Task: estimate the GLLB-SC result for ordered Ga0.75Al0.125In0.125P0.75As0.25 (P1).
Answer: computed band gap 2.16 eV

Task: estimate the PBE0@PBE result for Si2CN4(1 0 0) surface (Aea2) (8.3 Å thick layer).
Answer: computed band gap 5.76 eV

Task: estimate the PBEsol result for R8 germanium(11-20) surface (17.3-Å-thick slab passivated with hydrogen).
Answer: computed band gap 0.00 eV

Task: estimate the optB86b-vdW result for r-boron nitride (R3m).
Answer: computed band gap 4.09 eV
In the lab, it shows an optical gap of 5.95 eV (3-layer polytype, 8 K, micro-photoluminescence).

Q: What does HSE06 give for a sheet of rhombohedral antimony triiodide (R-3) (number of layers: 2)?
A: The computed band gap is 2.71 eV.
In experiments on bulk SbI3 (R-3), the band gap is 2.2 eV.

Task: estimate the GW (G₀W₀@PBE) result for ordered AlSb0.5As0.5 (P-4m2).
Answer: computed band gap 1.26 eV

Task: estimate the HSE06 result for MoTe4Br (P-1).
Answer: computed band gap 1.22 eV

Task: estimate the HSE06 result for ordered InAs0.4Sb0.6(11-20) surface (R3m) (6.7 Å thick layer).
Answer: computed band gap 0.86 eV
In the lab, bulk InAs0.4Sb0.6 (alloy, F-43m) shows an optical gap of 0.1 eV (298 K, approximate composition of gap minimum; may be raised by Moss-Burstein shift, optical absorption).

Task: estimate the optB88-vdW result for PdTiGe (P-62m).
Answer: computed band gap 0.00 eV

Q: What does MS2 give for GaCoHf (P-62m)?
A: The computed band gap is 0.00 eV.

Q: What does HSE06@PBE give for RbLaO2 (R-3m)?
A: The computed band gap is 5.01 eV.

Task: estimate the RPBE result for ScLuLa2O6 (Pm).
Answer: computed band gap 3.76 eV

Q: What does PBEsol give for the (111) surface of CeAl3 (Pm-3m) (19.9 Å film)?
A: The computed band gap is 0.00 eV.
In experiments on bulk CeAl3 (P63/mmc), the band gap is 0 eV (a metal, no gap).

Q: What does HSEsol give for vacancy-ordered double perovskite rubidium hexachlorotitanate(1 1 1) surface (11.8 Å thick layer)?
A: The computed band gap is 3.54 eV.

Task: estimate the HSE06 result for SnGeSi(0 0 1) surface (C2/m) (10.6-Å-thick slab passivated with hydrogen).
Answer: computed band gap 1.55 eV

Q: What does PBEsol give for Ni2SrGe2(1 0 1) surface (I4/mmm) (7.7 Å thick layer)?
A: The computed band gap is 0.00 eV.
As measured, bulk Ni2SrGe2 (ThCr2Si2 type, I4/mmm) has a band gap of 0 eV (a metal, no gap).

Q: What does r2SCAN give for 2H-WS2 (P63/mmc)?
A: The computed band gap is 1.11 eV.
Experimentally, it has a band gap of 1.35 eV (layer-type).

Q: What does MS2 give for iron monoboride (Pnma)?
A: The computed band gap is 0.00 eV.
Experimentally, FeB (Pnma) has a band gap of 0 eV (a metal, no gap).

Q: What does PBEsol+U give for titanium orthosilicate(1 0 0) surface (Cmmm) (6.2 Å thick layer)?
A: The computed band gap is 3.60 eV.

Q: What does PBE+SOC give for rock-salt lanthanum monotelluride(0 0 1) surface (13.0 Å thick layer)?
A: The computed band gap is 0.00 eV.
In the lab, bulk LaTe (NaCl type, Fm-3m) shows a band gap of 0 eV (a metal, no gap).

Task: estimate the HSE06@PBE result for Na4TeSeO6 (P3).
Answer: computed band gap 4.78 eV

Q: What does PBEsol give for the (100) surface of SiO2 (Pna21) (5.1 Å film)?
A: The computed band gap is 5.59 eV.
Experiment gives bulk SiO2 (quartz, P3121) a band gap of 9.0 eV (approximate).

Q: What does HSE06 give for InGaB2N4 (I-4)?
A: The computed band gap is 3.95 eV.

Q: What does HSE06@PBE give for zinc-blende gallium nitride(1 1 0) surface (4.8 Å thick layer)?
A: The computed band gap is 2.42 eV.
As measured, bulk GaN (zincblende, F-43m) has a band gap of 3.3 eV (0 K).

Task: estimate the r2SCAN result for ordered W0.75Mo0.25(0001) surface (R-3m) (4.6 Å thick layer).
Answer: computed band gap 0.00 eV

Q: What does PBE0@PBE give for ordered Ga1.5Al0.5O3 (R3)?
A: The computed band gap is 5.87 eV.
In experiments on Ga1.5Al0.5O3 (alloy, monoclinic beta, C2/m), the band gap is 5.15 eV (film, XPS energy loss onset).

Q: What does PBEsol give for Mg3Se2S(0 1 0) surface (Cmc21) (10.8 Å thick layer)?
A: The computed band gap is 2.72 eV.

Q: What does PW91 give for B2 RuSc(1 1 0) surface (Pm-3m) (18.2 Å thick layer)?
A: The computed band gap is 0.00 eV.

Q: What does revPBE give for the (0001) surface of hcp Cu (P63/mmc) (8.2 Å film)?
A: The computed band gap is 0.00 eV.
Experimentally, bulk Cu (Fm-3m) has a band gap of 0 eV (a metal, no gap).

Q: What does HSE03 give for ordered Ta0.5Nb0.5P(1 0 0) surface (Imm2) (6.7 Å thick layer)?
A: The computed band gap is 0.00 eV.

Task: estimate the BLYP result for rock-salt zinc oxide (Fm-3m).
Answer: computed band gap 0.92 eV
When ZnO (wurtzite, P63mc) is measured, the band gap is 3.37 eV (bulk).

Task: estimate the r2SCAN+D3(BJ)-ATM result for a sheet of ordered SnSe1.25S0.75 (Cm) (number of layers: 2).
Answer: computed band gap 1.11 eV